Computed values

Task: estimate the r2SCAN+rVV10 result for tetragonal SrHfO3 (P4mm, no. 99) (remark: doubtful).
Answer: volume 13.8 Å³/atom

Q: What does SevenNet-0 (machine-learned potential) give for tetragonal SrCuNiAs2 (I-4m2, no. 119) (-1.5% [100] uniaxial strain)?
A: The volume is 18.9 Å³/atom.

Q: What does PBE give for orthorhombic ZrNbSi2 (Pmmm, no. 47)?
A: The energy of formation is -0.43 eV/atom.

Task: estimate the PBEsol result for rhombohedral Mg3ZnSn2O8 (R-3m, no. 166) (+0.8% [0001] uniaxial strain).
Answer: mean electron mass 0.24 m_e

Q: What does PBE give for cubic Zr6Fe7Zn16 (Fm-3m, no. 225)?
A: The lattice constant a is 12.13 Å.

Q: What does r2SCAN give for tetragonal Hf2CN (P4/mmm, no. 123)?
A: The density of states within about 0.2 eV of the Fermi level is 0.203 states/eV per atom and the mean Fermi velocity is 9.657 10⁵ m/s.

Task: estimate the PBEsol result for monoclinic TiSiO4 (C2, no. 5) (ε_biax = -1% in the (010) plane).
Answer: energy relative to the unstrained cell 0.592 meV/atom and mean in-plane stress, positive in tension -0.493 GPa

Task: estimate the r2SCAN result for trigonal MgZnO2 (P3m1, no. 156) (remark: doubtful: it includes the strain energy of another functional's geometry).
Answer: energy of formation -2.29 eV/atom

Task: estimate the PBE result for monoclinic HfZr2CN2 (C2, no. 5) (C2-type order, 50% pairs of dissimilar atoms).
Answer: density 9.026 g/cm³, mean distance to the nearest neighbour 2.283 Å, lattice constant a 5.647 Å, lattice constant b 9.798 Å, lattice constant c 5.650 Å and β of the conventional cell 109.3 °

Task: estimate the PBE0 result for tetragonal RbMnSb (P4/nmm, no. 129) (ε_biax = +3% in the (001) plane).
Answer: calculated smallest direct gap 2.442 eV and largest spin moment on one atom 4.339 μB
As measured, unstrained RbMnSb (P4/nmm) has an ordered moment of 4.22 μB (powder, for Mn, 9.9 K, neutron diffraction).

Q: What does PBE give for monoclinic Pb2SiSe4 (P21/c, no. 14) (+3% strain along [001], no Poisson relaxation)?
A: The calculated smallest direct gap is 1.919 eV.

Q: What does PBE give for Al?
A: The density of states within about 0.2 eV of the Fermi level is 0.375 states/eV per atom and the mean Fermi velocity is 14.73 10⁵ m/s.

Task: estimate the PBEsol result for tetragonal EuVO2S (P4/mmm, no. 123) (remark: doubtful).
Answer: density of states within about 0.2 eV of the Fermi level 0.933 states/eV per atom and spin polarisation near the Fermi level 62.88 %

Q: What does PBEsol give for purple plague (AuAl2) (Fm-3m, no. 225)?
A: The volume is 18.0 Å³/atom.
When it is measured, the volume is 18.00 Å³/atom (diffraction).

Task: estimate the PBE result for monoclinic Li2CdSiO4 (C2/m, no. 12) (ε_biax = +1.2% in the (001) plane).
Answer: volume 10.2 Å³/atom
Experimentally, unstrained Li2CdSiO4 (Pnma) has a volume of 11.11 Å³/atom (diffraction).

Q: What does r2SCAN give for GaAlO3 (R32) (on the lattice of InAlO3)?
A: The calculated smallest direct gap is 3.284 eV.
Experimentally, GaAlO3 (alloy, R-3c) has a band gap of 6.45 eV (film, XPS energy-loss onset).

Task: estimate the PBEsol result for monoclinic GeSi6C (Pm, no. 6).
Answer: energy of formation 0.20 eV/atom

Task: estimate the PBE result for trigonal AlBN2 (P3m1, no. 156) (ε_biax = -2.4% in the (0001) plane) (remark: without LO-TO splitting).
Answer: top optical phonon 1009 cm-1

Task: estimate the PBE+D3(BJ) result for Ga4Te2SeS (P3m1).
Answer: volume 26.6 Å³/atom

Task: estimate the LDA result for cubic MnRhIn2 (Fm-3m, no. 225) (at p = 3 GPa).
Answer: density of states within about 0.2 eV of the Fermi level 0.932 states/eV per atom, mean Fermi velocity 3.244 10⁵ m/s, spin polarisation near the Fermi level -47.71 % and largest spin moment on one atom 3.232 μB

Q: What does PET-OMat-S (machine-learned potential) give for trigonal Ge3C (P-3m1, no. 164)?
A: The lowest optical phonon at the zone centre (negative if imaginary) is 46.90 cm⁻¹.

Task: estimate the PBE result for KCoO2 (I-4) (+1.5% biaxial strain in the (001) plane).
Answer: largest spin moment on one atom 2.168 μB, energy relative to the unstrained cell 1.513 meV/atom and mean in-plane stress, positive in tension 1.194 GPa

Q: What does PBEsol give for hexagonal V3ReS8 (P-6m2, no. 187) (at p = 0.5 GPa)?
A: The net moment is 0.15 μB/atom.

Task: estimate the r2SCAN+rVV10 result for tetragonal Ni (I4/mmm, no. 139).
Answer: net moment 0.67 μB/atom
As measured, Ni (Fm-3m) has a saturation moment per atom of 0.606 μB (at absolute zero).

Q: What does PBE give for tetragonal RhCoAl2 (P4/mmm, no. 123)?
A: The density of states within about 0.2 eV of the Fermi level is 0.380 states/eV per atom, the mean Fermi velocity is 3.731 10⁵ m/s, the shear modulus (Hill average) is 96.63 GPa, the Young's modulus (Hill average) is 247.2 GPa, the elastic constant C11 is 329.4 GPa and the elastic constant C12 is 83.33 GPa.

Task: estimate the SevenNet-0 (machine-learned potential) result for Fe2MnNi3B6 (Amm2).
Answer: energy of formation -0.31 eV/atom

Q: What does HSE06+SOC give for orthorhombic Au2FI (Amm2, no. 38)?
A: The calculated band gap is 0.00 eV.

Task: estimate the PBEsol result for monoclinic FeCl2 (C2/m, no. 12) ((001) in-plane biaxial strain of +3%, no out-of-plane cell relaxation) (remark: not the ground state).
Answer: largest spin moment on one atom 3.375 μB
In the lab, unstrained FeCl2 (hexagonal, R-3m) shows an ordered moment of 4.4 μB (for Fe, neutron diffraction).

Q: What does LDA give for monoclinic Ti4Si3Ge (P2/m, no. 10) (+1.5% strain along [100], no Poisson relaxation)?
A: The density of states within about 0.2 eV of the Fermi level is 0.564 states/eV per atom.

Task: estimate the PBE result for Ca2CrO4 (I4/mmm) (+1.5% biaxial strain in the (001) plane).
Answer: density of states within about 0.2 eV of the Fermi level 0.411 states/eV per atom, spin polarisation near the Fermi level 97.16 %, largest spin moment on one atom 1.820 μB, energy relative to the unstrained cell 4.440 meV/atom and mean in-plane stress, positive in tension 3.874 GPa

Q: What does LDA give for cubic MgHgIn4S8 (F-43m, no. 216)?
A: The hole mass (harmonic mean over directions) is 1.143 m_e.

Task: estimate the PBE+D3(BJ) result for InGaS2 (P-6m2) (+1.5% uniaxial strain along [0001]).
Answer: calculated band gap 1.15 eV